Experimentally, KLaS2 (R-3m) has a band gap of 3.82 eV (doped, band edge in photoluminescence excitation). HSE06 gives KLaS2 [R-3m] a calculated smallest direct band-gap energy E_g,dir of 3.83 eV, a calculated E_g (with SOC) of 3.48 eV, a volumetric mass density of 3.45 g/cm³ and a decomposition energy ΔE_d (compound minus competing phases) of -129 meV per atom.